BEEF-vdW gives hcp Sc a transverse speed of sound in a polycrystal of 3.251 km/s and an elastic Debye temperature of 370.5 K. Experiment gives it a transverse speed of sound of 3.07 km/s (polycrystal, transducer transit time) and a Debye temperature of 360 K (low-temperature value). DFT-PBEsol gives Na2BrI [P4/mmm] a transverse speed of sound in a polycrystal of 1.723 km/s and an elastic Debye temperature of 184.8 K.